calcium tantalum germanide CaTaGe (P4/nmm), (1 0 1) surface, 14.3-Å-thick slab by optPBE-vdW (remark: doubtful: it includes the strain energy of another functional's geometry) => surface energy γ 1.69 J/m²
Cr3Al (Pm-3n), Sn substituting for Al, 1 in 8 by SevenNet-0 (machine-learned potential) => substitution energy 1.25 eV
ordered W₀.₅Mo₀.₅S₂ (Cm) by HSE12s => calculated direct band gap 2.020 eV [experimental value: W0.5Mo0.5S2 (alloy, P63/mmc): smallest direct gap = 1.86 eV (300 K, A exciton transition energy, exciton binding not added)]
TaNbSi (Fmmm), Zr substituting for Ta, 1 in 12 by r²SCAN => substitution energy -0.13 eV
ScAgTe₂O₈ (Cmmm) by GGA-PBEsol => lowest Γ-point phonon frequency excluding acoustic modes (imaginary reported as negative) 80.83 cm-1
tin germanide SnGe₆ (R-3m), neutral point defect Hᵢ, 42-atom simulation cell, Ge-rich chemical potentials by DFT-LDA (remark: doubtful: it includes the strain energy of another functional's geometry) => formation enthalpy 0.80 eV
Co₃Ga intermetallic (I4/mmm) by HSE => net magnetic moment μ 1.22 Bohr magnetons per atom
lanthanum rhodium platinum silicide La₂RhPt₃Si₄ (P-4m2) by optB88-vdW (remark: doubtful: the average over energy may be far from the value at the Fermi level itself, and can even change the other way) => density of states N(E) averaged over approximately EF ± 0.4 eV 0.524 states/eV per atom
ZrAuZn₄ intermetallic (P6/mmm), neutral point defect V_Zn, 36-atom cell, chemical potentials of the pure elements by SevenNet-0 (machine-learned potential) => formation enthalpy 0.25 eV
ordered As₂Te₀.₅S₂.₅ (Cm) by PET-OMat-S+D3(BJ) (machine-learned potential) => formation enthalpy -0.16 eV atom⁻¹
cesium copper oxide CsCu₃O₂ (P-3m1), point defect Mn_Cu, 1 of 18 replaced by GGA-PBEsol => total spin magnetic moment of the cell 4 Bohr magnetons, largest single-site spin moment (m_max) 3.263 Bohr magnetons
Sc₂AsTe (P6₃/mmc) by r²SCAN => lattice constant a 3.976 Å, c-axis length 13.35 Å
CaZnSn intermetallic (P6₃mc) by HSE => calculated bandgap energy 0.00 eV
Ga2Al2P3As (P3m1), (11-20) surface, 3.9 Å film by HISS+SOC => calculated bandgap energy 3.03 eV
ordered MgS₀.₅Se₀.₅(1 1 0) surface (I-42d), 6.1-Å-thick slab by rSCAN => ionization potential 6.22 eV
Ti2Ni2Cu2InAl (P-4m2), Ta substituting for Ti (14-fold site), 1 in 8 by BEEF-vdW (remark: doubtful: it includes the strain energy of another functional's geometry) => substitution energy 0.76 eV
cesium rubidium oxide CsRbO (R3m), (11-20) surface, 8.2-Å-thick slab by GGA-PBEsol => calculated bandgap energy 0.70 eV
Pt₄Pd₃ intermetallic (Immm), (1 0 0) surface, 5.5-Å-thick slab by BEEF-vdW => density of states N(E) averaged over approximately EF ± 0.2 eV 2.136 states/eV per atom
TaMo (P4/nmm), (100) surface, 8.0 Å film by r²SCAN => density of states N(E) averaged over approximately EF ± 0.2 eV 0.900 states/eV per atom
NbMnRuAl intermetallic (F-43m) by GGA-PBEsol => net magnetic moment μ 0.23 Bohr magnetons per atom
iron cobalt silicide Fe₂CoSi (I4/mmm) by r²SCAN => net magnetic moment μ 1.63 Bohr magnetons per atom [experimental value: Fe2CoSi (F-43m): saturation moment per atom = 1.3 μB (polycrystal, 1.8 K, SQUID magnetometry)]
PbSnPo2 (R-3m), (11-20) surface, 6.9 Å film by r²SCAN => WF 4.32 eV
lithium iron bromide Li₂FeBr₄ (Cmmm) by PBEsol+DMFT => maximum long-time d-shell magnetic moment in the paramagnetic phase 3.881 Bohr magnetons, maximum instantaneous local moment of a d shell 3.897 Bohr magnetons
MoPtNi6 (Fmmm) by HSE => calculated bandgap energy 0.00 eV